B1 BaSe, +1.6% biaxial strain parallel to (001) / MACE-MPA-0 (machine-learned potential) (remark: without LO-TO splitting) / maximum zone-center phonon frequency (no LO-TO splitting): 111 cm⁻¹; vs experimental value: unstrained BaSe (Fm-3m): highest zone-centre phonon 100 cm⁻¹ (infrared reflection TO mode)